| formula | space group | case | expt. | method | remark | result |
|---|---|---|---|---|---|---|
| LiMnAs | P4/nmm | (100) facet, 3.8 Å thick | - | PBE | not the ground state | magnetic moment per atom 1.09 Bohr magnetons per atom |
| ordered Sb2S0.5SeTe1.5 | Cm | 2D form, 2-layer | - | PBE+D3(BJ) | - | cleaving energy 0.47 J m⁻² |
| In5P2AsSb2 | R3m | (11-20) surface, 6.5 Å film | - | MACE-MPA-0+D3(BJ) (machine-learned potential) | - | E_surf 0.61 J m⁻² |
| In | I4/mmm | (001) facet, 11.4 Å thick | In (I4/mmm): mean surface energy = 0.63 J/m² (generally measured just below the melting point) | PBEsol | doubtful: it includes the strain energy of another functional's geometry | E_surf 0.59 J m⁻² |
| WMoSi4 | P21/m | (010) surface, 6.8 Å film | - | PET-OMat-S (machine-learned potential) | - | E_surf 2.05 J m⁻² |
| Hf6Se10TeS | - | 2D form | - | HSE06 | - | ionization potential (IP) 5.98 eV |
| CoAl2 | P2/m | (001) facet, 6.3 Å thick | - | PBE | - | avg. NN distance rNN 2.524 Å; film thickness t from the outermost nuclear positions 4.772 Å; closest atom–atom distance 2.443 Å |
| tetragonal FeTe | P4/nmm | sheet, 3 layers | FeTe (P4/nmm): work function = 4.43 eV (film, 10 layers, (001) face, UPS) | PBE | - | work function Φ 4.19 eV |
| PtCuSn2 | Pnnm | - | - | MACE-MPA-0 (machine-learned potential) | - | heat of formation -0.34 eV/atom |
| NiAs-type MoN | P63/mmc | (10-10) facet, 5.0 Å thick | - | LDA | - | avg. NN distance rNN 2.057 Å; film thickness t from the outermost nuclear positions 3.605 Å; closest atom–atom distance 2.057 Å |
| Fe2Te3Se | Pm | - | - | LDA | - | electronic DOS in a window of about ±0.4 eV centered on the Fermi energy 0.354 states/eV per atom; E_mix (ref. FeTe2 and FeSe2, both Pnnm) 37.20 meV per atom |
| ordered In0.5Al0.5N | R3m | O at the N position (O_N) (next to 1 Al and 3 In), 1/14 substitution | In0.5Al0.5N (alloy, wurtzite, P63mc): optical gap = 2.56 eV (film, sputtered on sapphire, degenerate n-type 10^20-10^21 cm-3, Burstein-Moss shifted) | r2SCAN | - | calculated largest gap near EF 1.120 eV; calculated E_LUMO − E_HOMO 0.000 eV |
| CsInI2 | P-3m1 | - | - | PBEsol | - | effective mass of electrons 0.39 mₑ |
| Ni3Sn3Bi | Cm | (010) surface, 10.2 Å film | - | LDA | doubtful: it includes the strain energy of another functional's geometry | E_surf 1.18 J m⁻² |
| Mg2Zn4S3Te3 | Cm | - | - | vdW-DF-C09 | - | hole effective mass (harmonic mean over directions) 0.335 mₑ; E_mix (ref. Mg2STe and Zn2STe, both P3m1) -0.128 meV per atom |
| γ-CuI | F-43m | neutral Cu antisite on the I site (Cu_I), cell size N_atoms = 32 | undoped CuI (F-43m): band gap = 3.1 eV (approximate value) | LDA | - | calculated largest gap near EF 1.536 eV; calculated E_LUMO − E_HOMO 1.536 eV |
| ThRhGa | P-62m | (10-10) facet, 12.3 Å thick | - | PBEsol | - | E_surf 1.64 J m⁻² |
| tetragonal ZrO2 | - | (100) facet, 3.6 Å thick | - | revTPSS | - | ionization potential (IP) 6.11 eV |
| LaB6 | Pm-3m | Hf at the La position (Hf_La), 1/4 substitution | - | PBEsol | - | substitution energy E_sub 4.10 eV |
| Ga4Al3As6Sb | I-4m2 | C at the As position (C_As) (site 3 of 3), 8.33% C doping | - | PBEsol | - | lattice constant a 3.996 Å; cell parameter along the c axis 39.66 Å; ⟨dNN⟩ (dopant site, 4-fold coordination) 2.023 Å; lattice volume change on a per-atom basis -4.458 % |
| Cs3La3Si2I4 | Cc | neutral I vacancy (site 2 of 4), 24-atom cell | - | HSE06@PBE | - | net magnetic moment of the simulation cell (spin only) 1 μB; highest spin moment of any atom 0.061 μB |
| fcc Pd | - | (001) facet, 7.8 Å thick | Pd (fcc, Fm-3m): mean surface energy = 2.1 J/m² | revPBE | doubtful: it includes the strain energy of another functional's geometry | E_surf 1.36 J m⁻² |
| 3R-MoS2 | R3m | - | volume = 17.73 Å³/atom (diffraction) | PBE+D3(BJ) | - | mean atomic volume 17.2 Å3/atom |
| ordered Sn0.25Si0.75O2 | P2/m | Sb at the Si position (Sb_Si) (site 2 of 2), 1/12 substitution | - | PET-OMat-S (machine-learned potential) | - | substitution energy E_sub 4.53 eV |